First-principles data

Calculations on CuSnSbTe (R3m) with DFT-PBEsol yield a Debye temperature (elastic) of 197.2 K.
In experiments on unstrained Rb2SnCl6 (Fm-3m), the optical gap is 4.42 eV (powder, diffuse reflectance). Calculations on vacancy-ordered double perovskite rubidium hexachlorostannate(IV) (-2% uniaxial strain along [001]) with GW (G0W0@HSE06) yield a theoretical direct band gap of 5.612 eV.
Calculations on tetragonal Sr2PtAuN (P4/mmm) with DFT-PBEsol yield a lowest zone-center optical phonon frequency (negative if imaginary) of 37.77 cm⁻¹, a phonon-limited in-plane resistivity ρab at 300 K of 18.76 micro-ohm cm, a phonon resistivity ρph parallel to c at T = 300 K of 5.495 micro-ohm cm, a dimensionless electron–phonon coupling λel-ph of 0.194 and an electron mean free path at 300 K of 15.59 nm.
Calculations on YSc5Al4 (P4/mmm) with DFT-r2SCAN yield a formation enthalpy of -0.39 eV atom⁻¹.
With MACE-MPA-0 (machine-learned potential), we obtain for Al4SnO8 (C2/m) a modulus of rigidity (Hill average) of 83.29 GPa, an E_Hill of 213.1 GPa, a polycrystalline Poisson's ratio ν (Hill average) of 0.279, a speed of sound (longitudinal, polycrystalline) of 8.088 km/s, a transverse elastic wave velocity in the polycrystal of 4.477 km/s and a Debye temperature (elastic) of 669.7 K.
Calculations on rhombohedral CdInPSe (R3m) (-4.5% uniaxial strain along [0001], other dimensions held) with PET-OMAD-S (machine-learned potential) yield an energy relative to the unstrained structure of 18.03 meV/atom and a uniaxial stress (tension positive) of -4.881 GPa.
With DFT (LDA), we obtain for monoclinic LaCN2Br (P21/m) a V/N of 16.1 Å3/atom.
With DFT-PBEsol, we obtain for InGa5P3Bi3 (P3m1) a formation enthalpy of -0.01 eV atom⁻¹.
Calculations on rhombohedral tellurium (Te) (R-3) (at 0.5 GPa) with WC yield a lowest zone-center optical phonon frequency (negative if imaginary) of 63.31 cm⁻¹.
With DFT-PBEsol, we obtain for rhombohedral Sc5Al2N7 (R-3m) (+1.5% biaxial strain in the (0001) plane) a theoretical band gap of 0.18 eV.
Calculations on Ba2SrZn2 (P-3m1) with DFT-PBEsol yield a formation enthalpy of -0.06 eV atom⁻¹.
With SCAN, we obtain for trigonal Ga2NAs (P3m1) (+1% biaxial strain in the (0001) plane, other dimensions held) an electronic DOS in a window of about ±0.2 eV centered on the Fermi energy of 0.119 states/eV per atom, an energy relative to the unstrained structure of 2.511 meV/atom and an average in-plane stress (σxx + σyy)/2 (tensile > 0) of 1.862 GPa.
Calculations on tetragonal Li2CdSnTe4 (I-42m) with DFT-PBEsol yield a lowest zone-center optical phonon frequency (negative if imaginary) of 36.05 cm⁻¹.
With SCAN+rVV10, we obtain for Tl2CdZnF6 (P4/mmm) (at 2 GPa) a V/N of 15.0 Å3/atom.
Calculations on tetragonal RhCuAl2 (P4/mmm) with DFT (LDA) (remark: without LO-TO splitting) yield an ω_max(Γ) of 378 cm⁻¹.
Calculations on cubic HfFeIrIn (F-43m) with DFT-PBEsol yield a bulk modulus of 204 GPa.